With PBE, we obtain for Nb7TiN8 in P2/m a DOS within ~0.4 eV of EF of 0.428 states/eV per atom.

With SCAN, we obtain for Hg2TeS in R-3m a DOS within ~0.2 eV of EF of 0.545 states/eV per atom and a mean magnitude of the group velocity on the Fermi surface of 5.573 10⁵ m/s.

With TPSS, we obtain for HfTiSi2 in Pmm2 (at the lattice parameters of TiTaSi2) a DOS within ~0.2 eV of EF of 0.544 states/eV per atom and a mean magnitude of the group velocity on the Fermi surface of 4.193 10⁵ m/s.

Calculations on AlGa5As6 in P3m1 (-0.8% strain applied along the [1-100] axis) with PET-OMAD-S (machine-learned potential) yield a strain energy of 0.420 meV per atom and a σ (uniaxial, tension positive) of -0.762 GPa.

Calculations on Mn5O8 in C2/m with PBEsol (remark: doubtful: this method may have relaxed the cell to another structure than the given one) yield a lattice parameter a of 9.566 Å, a length of lattice vector b of 5.658 Å, a c lattice constant of 4.857 Å, a density ρ of 5.152 g/cc, a nearest-neighbor distance averaged over all atoms of 1.886 Å and an angle between the a and c axes of the conventional cell of 99.16 °. Measurements on it find a = 10.34, b = 5.72, c = 4.85 Å (powder X-ray diffraction, on the paper's own axes) and a density of 4.85 g/cm³ (monoclinic, 293 K).

Calculations on yavapaiite-type BaGeP2O8 (-3% axial strain along [100] at fixed cross-section) with PBEsol yield a strain energy of 5.107 meV per atom and a σ (uniaxial, tension positive) of -3.744 GPa.

With PBE, we obtain for an ultrathin sheet of SnPbO2 (uniaxial strain of +2% in the sheet plane, transverse to the shortest primitive vector) an ionization potential of 4.63 eV.

With PBE, we obtain for nickel disilicide in I4/mmm an enthalpy of formation of 0.02 eV per atom. When NiSi2 (Fm-3m) is measured, the formation enthalpy is -92.9 kJ/mol (298 K).

With PBE, we obtain for CuCo in P4/mmm a DOS within ~0.4 eV of EF of 1.034 states/eV per atom, a near-EF spin polarization of -66.43 % and a maximum site-projected spin moment of 1.642 Bohr magnetons.

Calculations on an ultrathin sheet of InSbS3 (at the lattice parameters of InSbSe3) with PBEsol yield a calculated electronic band gap of 0.63 eV.

Calculations on Al2GaInO6 in R3 (+2% strain applied along the [0001] axis) with r²SCAN yield a strain energy of 3.741 meV per atom and a σ (uniaxial, tension positive) of 6.160 GPa.

Calculations on Al3AsSb2 in P3m1 with PBE yield a shear modulus (VRH average) of 30.56 GPa, a Young's modulus (Voigt–Reuss–Hill average) of 77.02 GPa, an elastic stiffness constant C11 of 97.41 GPa, an elastic stiffness constant C12 of 35.01 GPa and an elastic stiffness constant C13 of 25.39 GPa.

Calculations on MnVAs in P4/nmm (+2.25% biaxial strain parallel to (100)) with PBE (remark: doubtful: the cells may differ in a second way, such as a distortion that only some of them made, so their differences needn't come from the stated change) yield a DOS within ~0.2 eV of EF of 1.057 states/eV per atom, a near-EF spin polarization of -0.66 % and a maximum site-projected spin moment of 2.551 Bohr magnetons.

Calculations on Ta2NbWO8 in Imm2 (-1.6% biaxial strain in the (001) plane) with PBEsol yield a longest O–neighbour distance in the first coordination sphere of 2.179 Å and a strain along the (001) plane normal of 2.500 %.

Calculations on TiHfPbMgO6 in F-43m with AM05 yield a volume per atom of 12.6 Å3/atom.

With PBE, we obtain for TiHf4CN4 in R3m (under biaxial strain of -4.5% in the (0001) plane, other dimensions fixed) a DOS within ~0.2 eV of EF of 0.272 states/eV per atom.

With LDA, we obtain for Mo2Ta in P-3m1 (remark: doubtful: it includes the strain energy of another functional's geometry) an enthalpy of formation of -0.09 eV per atom.

With PBE+D3(BJ), we obtain for ReMo2S6 in P3m1 (pressurized to 1.5 GPa) (remark: doubtful) a maximum site-projected spin moment of 0.000 Bohr magnetons.

Calculations on NbTiCrN3 in P-3m1 (+3.6% strain applied along the [0001] axis) with rSCAN yield a DOS within ~0.4 eV of EF of 0.405 states/eV per atom, a near-EF spin polarization of 4.55 % and a maximum site-projected spin moment of 2.614 Bohr magnetons.

With LAK, we obtain for titanium dioxide-II in Pbcn (+0.8% strain applied along the [001] axis) a calculated Eg^dir of 3.063 eV. Experimentally, unstrained TiO2 (anatase, I41/amd) has a smallest direct gap of 3.5 eV.

With rSCAN, we obtain for RhCo2 in C2/m a net magnetization of 1.56 μB/atom.

With PBEsol, we obtain for SnNbS3Se in P3m1 a DOS within ~0.2 eV of EF of 0.418 states/eV per atom.

Calculations on HfZr2VN4 in P4mm (-1% biaxial strain in the (001) plane) with PBE yield a volume per atom of 11.2 Å3/atom.

Calculations on Sn2S3Se in Imm2 with optB88-vdW (remark: doubtful: it includes the strain energy of another functional's geometry) yield an enthalpy of formation of -0.48 eV per atom.

Calculations on Ag4SSe in Amm2 with HSE03 yield a calculated electronic band gap of 1.22 eV.

Calculations on Ga2PtZr6 in P-62m with revPBE (remark: doubtful: it includes the strain energy of another functional's geometry) yield an enthalpy of formation of -0.55 eV per atom.

With PBE, we obtain for potassium fluoride in Fm-3m a density ρ of 2.430 g/cc, a nearest-neighbor distance averaged over all atoms of 2.708 Å, a lattice parameter a of 5.415 Å and a ⟨dNN⟩ (K site, 6-fold coordination) of 2.708 Å. Measurements on it find a density of 2.5 g/cm³ (NaCl structure) and a = 5.34 Å (298 K, x-ray diffraction).

Calculations on WNb7CN5 in Amm2 with PBE yield a volume per atom of 11.9 Å3/atom.

With PBE, we obtain for ReMn5Pt2 in P4/mmm (+3% biaxial strain in the (001) plane, other dimensions held) a DOS within ~0.2 eV of EF of 0.857 states/eV per atom, a near-EF spin polarization of -34.20 %, a maximum site-projected spin moment of 3.448 Bohr magnetons and an average in-plane stress (σxx + σyy)/2 (tensile > 0) of 5.831 GPa.

Calculations on marcasite-type ruthenium diphosphide with PET-MAD-S 1.6+D3(BJ) (machine-learned potential) yield a shear modulus (VRH average) of 129.2 GPa, a Young's modulus (Voigt–Reuss–Hill average) of 300.4 GPa, a Hill-averaged Poisson ratio of 0.162, a longitudinal acoustic velocity (polycrystalline average) of 7.139 km s⁻¹, a transverse acoustic velocity vT in polycrystalline form of 4.532 km s⁻¹ and a Debye temperature derived from elastic moduli of 610.7 K.

Calculations on WC-type molybdenum phosphide with PBE yield a volume per atom of 14.5 Å3/atom. Measurements on it find a volume of 14.35 Å³/atom (diffraction).

Calculations on ZnBe3O4 in Amm2 with r²SCAN yield a harmonic mean of the directional hole effective masses of 1.380 mₑ.